First-principles data

a (41-50)-oriented MoW6 surface (space group R-3, no. 148) was studied in r2SCAN, where its surface energy equals 3.7 J/m².
Within r2SCAN+U, Mo3Ni2O8 (space group P63mc, no. 186) is found to have an energy of formation of -1.7 eV per atom.
Within r2SCAN with the gap of HSE06, with independent particles, CaB2C6 (space group Fmm2) is found to have a film's extinction coefficient k at 248 nm of 0.77 and a film's refractive index n at 248 nm of 1.51.
Within r2SCAN, from the Fermi surface, Zr2Se3 (space group C2/m, no. 12) is found to have a mean plasma frequency of 3.65 eV.
Within perturbation theory (r2SCAN), 3R-MoTe2 (space group R3m) (temperature: 900, bands: hse06, carriers: holes, doping: 19) is found to have an electronic permittivity, as AMSET was given it of 15.5.
Within GW (G0W0@r2SCAN), GaYBa2Te5 (space group Cmc21, no. 36) (start: r²SCAN) is found to have a calculated band gap of 1.5 eV. When GaYBa2Te5 (Cmc21) is measured, the band gap is 1.08 eV (powder, diffuse reflectance).
GaZnPS (space group R3m, no. 160) was studied in HSE06, where its calculated band gap equals 2.8 eV.
β-Mo2HfO8 (space group C2/c, no. 15) was studied in r2SCAN, where its bulk modulus equals 107 GPa.